First-principles data

rev-vdW-DF2 gives monticellite (CaMgSiO₄) in Pnma a bulk elastic modulus of 105 GPa. Measurements on it find a bulk modulus of 113 GPa (monticellite, 300 K).

MS2 gives zincblende HgSe a c33 of 59.5 GPa, a c44 of 20.5 GPa and a c66 of 20.5 GPa. In experiments on HgSe (F-43m), the C44 is 22 GPa (single crystal, 298 K).

r2SCAN gives hexagonal TiMn₂ in P6₃/mmc a unit-cell parameter a of 4.993 Å and a lattice parameter c of 7.914 Å. Experiment gives it a = 4.835, c = 7.933 Å (C14).

r2SCAN+D3 predicts that calcite-type FeBO3 in R-3c (remark: D3 may have made this false; the highest polar mode's) has a TO phonon wavenumber at the Brillouin zone centre of 1198 cm-1.

revTPSS predicts that GaN has a volume of 11.6 Å³ per atom. Experiment gives it a volume of 11.52 Å³/atom (diffraction).

optB86b-vdW gives rhombohedral PrAlO₃ in R-3c an orientation-averaged shear modulus G of 118 GPa, an aggregate Young's modulus of 294 GPa, an effective isotropic Poisson ratio of 0.250, a c11 of 354 GPa, a c12 of 134 GPa and a c13 of 96.1 GPa.

revPBE gives hexagonal BaSn₅ in P6/mmm an E_f of -0.28 eV atom⁻¹.

HSE06 predicts that K2S in Fm-3m has a volume of 34.0 Å³ per atom. As measured, it has a volume of 33.65 Å³/atom (diffraction).